DFT results

Task: estimate the hybrid DFT (HSE06) result for AgAl6Cu (P4/mmm, #123).
Answer: theoretical VBM–CBM gap 0.0 eV

Q: What does ωB97X give for Al2CS (I-42d, #122)?
A: The theoretical VBM–CBM gap is 7.3 eV.

Q: What does HSEsol+SOC give for C2Ta2Ti (Immm, #71)?
A: The theoretical VBM–CBM gap is 0.0 eV.

Task: estimate the DFT (LDA) result for Pb2S3Se3Ti (P3m1, #156) (lattice fixed to that of TiSn2S3Se3).
Answer: theoretical VBM–CBM gap 0.0 eV

Q: What does DFT (LDA) give for Al2RhS6Sc (R-3, #148)?
A: The theoretical VBM–CBM gap is 1.0 eV.

Q: What does r²SCAN+rVV10 give for NbNiAl2 (Pmmn)?
A: The theoretical VBM–CBM gap is 0.0 eV.

Task: estimate the hybrid DFT (HSE06) result for dilithium peroxide (C2/m, #12) (P = 6 GPa).
Answer: theoretical VBM–CBM gap 5.1 eV
As measured, LiO (P63/mmc) at ambient pressure has an optical gap of 3.0 eV (powder, 295 K, UV/Vis diffuse reflectance).

Q: What does hybrid DFT (HSE06) give for dibarium stannate (P2_1/m, #11)?
A: The theoretical VBM–CBM gap is 4.4 eV.